Simulation summary

Task: estimate the DFT (r2SCAN) result for NaMnBi (P4/nmm) (-0.75% biaxial strain in the (110) plane).
Answer: hole mass (harmonic mean over directions) 0.263 m_e, largest spin moment on one atom 4.185 μB, energy relative to the unstrained cell 0.504 meV/atom and mean in-plane stress, positive in tension -0.423 GPa
Experimentally, unstrained NaMnBi (P4/nmm) has an ordered moment of 4.5 μB (powder, for Mn, 16 K, neutron diffraction).

Task: estimate the HSE06@PBE result for lonsdaleite (C) (P63/mmc) (+1% biaxial strain in the (0001) plane).
Answer: calculated band gap 4.42 eV
Measurements on unstrained C (diamond, Fd-3m) find a band gap of 5.5 eV.

Task: estimate the PET-MAD-S 1.6 (machine-learned potential) result for β-Ge3N4 (P63/m) (+0.75% (0001) biaxial strain).
Answer: volume 12.5 Å³ per atom

Q: What does RPBE give for ordered Li2Zr0.5Ti0.5SiO5 (P4mm) (-2.4% (001) biaxial strain)?
A: The calculated band gap is 3.45 eV.

Task: estimate the PET-OMAD-S (machine-learned potential) result for V2NbN3 (P-6) (+1.5% biaxial strain in the (0001) plane).
Answer: volume 10.2 Å³ per atom

Task: estimate the SevenNet-l3i5 (machine-learned potential) result for Sn4Si3C (P3m1) (remark: without LO-TO splitting).
Answer: top optical phonon 522 cm⁻¹

Q: What does MACE-MPA-0 (machine-learned potential) give for ordered BaHf0.5Ti0.5Se3 (P-3m1) ([0001] axis strained uniaxially by +2%)?
A: The volume is 28.7 Å³ per atom.

Q: What does BLYP give for a sheet of VReS4 (+2% biaxial strain in its plane)?
A: The hole mass (harmonic mean over directions) is 1.884 m_e.

Q: What does DFT (r2SCAN) give for ordered WGe0.5Si1.5 (I41md) ([001] axis strained uniaxially by -1%)?
A: The energy relative to the unstrained cell is 2.270 meV/atom and the uniaxial stress, positive in tension is -5.251 GPa.

Q: What does SevenNet-l3i5 (machine-learned potential) give for SnSi11 (Cm) (+3% biaxial strain in the (001) plane, other dimensions held)?
A: The energy relative to the unstrained cell is 20.67 meV/atom and the mean in-plane stress, positive in tension is 4.783 GPa.

Task: estimate the DFT-PBEsol result for Zn2TiSiO6 (R3).
Answer: density 5.401 g/cm³, mean distance to the nearest neighbour 1.847 Å, lattice constant a 4.967 Å, lattice constant c 13.07 Å and mean distance from the Ti site to its 6 nearest neighbours 1.970 Å

Task: estimate the DFT (r2SCAN) result for Cd (Fm-3m) (remark: doubtful).
Answer: mean Fermi velocity 15.59 10⁵ m/s

Q: What does DFT-PBE give for Pb2HfTiO6 (R3m)?
A: The density is 8.974 g/cm³, the mean distance to the nearest neighbour is 2.073 Å, the lattice constant a is 5.750 Å, the lattice constant c is 14.28 Å and the mean distance from the Hf site to its 6 nearest neighbours is 2.101 Å.

Q: What does GFN1-xTB (tight binding) give for CuPt-ordered InGaP2 (R3m) (at 0.5 GPa)?
A: The lowest optical phonon at the zone centre (negative if imaginary) is 52.79 cm⁻¹.

Q: What does DFT (LDA) give for Al2AsGaN2 (I-4m2)?
A: The volume is 13.8 Å³ per atom.

Q: What does DFT-PBEsol give for Hf2NbO6 (P-3m1) ([1-100] axis strained uniaxially by -0.75%)?
A: The volume is 10.4 Å³ per atom.

Q: What does PBE+D3 give for GeIn2O7Si (Cm) (-2% (001) biaxial strain)?
A: The hole mass (harmonic mean over directions) is 1.880 m_e.

Task: estimate the SevenNet-l3i5 (machine-learned potential) result for AlGa2N3 (Imm2).
Answer: volume 11.4 Å³ per atom

Task: estimate the DFT-PBE result for AlB3N4 (R3m) (at a pressure of 1.5 GPa).
Answer: static permittivity 8.7

Task: estimate the CHGNet 0.3.0 (machine-learned potential) result for O2Ti (P42/nmc) (remark: without LO-TO splitting).
Answer: top optical phonon 660 cm⁻¹
When O2Ti (rutile, P42/mnm) is measured, the highest zone-centre phonon is 826 cm⁻¹ (Raman).

Task: estimate the DFT (r2SCAN) result for α-Zr (P63/mmc) (at a pressure of 2 GPa).
Answer: volume 23.0 Å³ per atom
Experimentally, Zr (P63/mmc) at ambient pressure has a volume of 23.28 Å³/atom (diffraction).

Q: What does hybrid DFT (HSE06) give for ordered InTe0.5Se0.25S0.25 (P3m1) ([11-20] axis strained uniaxially by -1%) (remark: doubtful: the step to a band edge, which was taken from another method's bands, may not hold here)?
A: The calculated band gap is 0.63 eV.

Q: What does r²SCAN+D3(BJ) give for ordered ZnSi0.25Ge0.75N2 (P1) ([010] axis strained uniaxially by +2.4%)?
A: The hole mass (harmonic mean over directions) is 0.985 m_e, the energy relative to the unstrained cell is 4.078 meV/atom and the uniaxial stress, positive in tension is 4.772 GPa.

Task: estimate the PET-MAD-S 1.6 (machine-learned potential) result for ordered Ga0.8Al0.2As0.8Sb0.2 (Imm2) ([001] axis strained by -3.6%, remaining dimensions unchanged).
Answer: energy relative to the unstrained cell 9.668 meV/atom and uniaxial stress, positive in tension -3.639 GPa

Q: What does r²SCAN+rVV10 give for WMo3S8 (Imm2) (+1% biaxial strain in the (010) plane) (remark: doubtful)?
A: The mean electron mass is 0.60 electron masses.

Q: What does MACE-MPA-0 (machine-learned potential) give for CoEu3O4 (Pm-3m)?
A: The longitudinal speed of sound in a polycrystal is 4.744 km/s, the transverse speed of sound in a polycrystal is 2.783 km/s and the elastic Debye temperature is 372.9 K.

Task: estimate the DFT-PBE result for C2CaHfNi2 (P-4m2) (-3% (001) biaxial strain).
Answer: density of states within about 0.2 eV of the Fermi level 0.415 states/eV per atom, energy relative to the unstrained cell 32.91 meV/atom and mean in-plane stress, positive in tension -12.51 GPa

Task: estimate the DFT (r2SCAN) result for rock salt CHf ([001] axis strained uniaxially by +1.5%).
Answer: density of states within about 0.2 eV of the Fermi level 0.119 states/eV per atom, energy relative to the unstrained cell 3.925 meV/atom and uniaxial stress, positive in tension 6.747 GPa

Q: What does DFT-PBE give for NbSi4Y (I4/mmm)?
A: The volume is 18.9 Å³ per atom.

Q: What does MACE-MPA-0 (machine-learned potential) give for Cs4PF (Pmn21) (+4.5% biaxial strain in the (001) plane) (remark: doubtful: it relaxed to a cell whose proportions differ from the given one's by over 8%)?
A: The energy relative to the unstrained cell is 16.54 meV/atom and the mean in-plane stress, positive in tension is 1.042 GPa.

Q: What does DFT-PBEsol give for ordered Cd0.5Zn0.5SnO3 (R3) ([1-100], [0001] shear strain component = +3.38%)?
A: The mean distance to the nearest neighbour is 2.056 Å, the shortest distance from Zn to its first shell of neighbours is 2.036 Å and the longest distance from Zn to its first shell of neighbours is 2.381 Å.

Task: estimate the LAK result for a freestanding sheet of GeInSbTe4 (remark: doubtful: it includes the strain energy of another functional's geometry).
Answer: energy of formation -0.09 eV per atom